Calculated properties

According to PET-OMAD-S (machine-learned potential), wurtzite cadmium selenide (at 2 GPa) has a volume of 27 Å³ per atom. As measured, CdSe (P63mc) at ambient pressure has a volume of 28.05 Å³/atom (diffraction). At the SevenNet-0 (machine-learned potential) level, layered perovskite Sr2MoO4 (space group I4/mmm) shows a volume of 15 Å³ per atom. According to PBE, orthorhombic KYTi₂O₆ (space group Amm2) has a volume of 12 Å³ per atom. At the PBEsol level, rhombohedral LaYAl₂O₆ (space group R32) (-1.2% uniaxial strain along [0001]) shows a volume of 10 Å³ per atom. At the Stillinger-Weber (force field) level, orthorhombic HgZnSTe (space group Pmm2) (-0.8% biaxial strain in the (001) plane) shows a volume of 26 Å³ per atom. According to r2SCAN, trigonal GaAlP₂ (space group P3m1) (P3m1 order with 50% unlike pairs) has a volume of 21 Å³ per atom. According to PBEsol, trigonal Al₃N₂P (space group P3m1) has a volume of 13 Å³ per atom. According to LCBOP (force field), lonsdaleite (carbon) (space group P6₃/mmc) (at 4 GPa) has a volume of 6 Å³ per atom. In the lab, C (P63/mmc) at ambient pressure shows a volume of 5.66 Å³/atom (diffraction). At the rigid-ion Morse (force field) level, hexagonal GeSnO₄ (space group P6₃mc) shows a volume of 25 Å³ per atom. According to rigid-ion Morse (force field), rhombohedral Mg₂TiGeO₆ (space group R3) (+0.5% uniaxial strain along [0001]) has a volume of 10 Å³ per atom. At the GFN1-xTB (tight binding) level, orthorhombic In₆PNAs₄ (space group Pmm2) shows a volume of 25 Å³ per atom. According to vdW-DF2, 1T-nickel ditelluride has a volume of 28 Å³ per atom. Experiment gives it a volume of 22.94 Å³/atom (diffraction).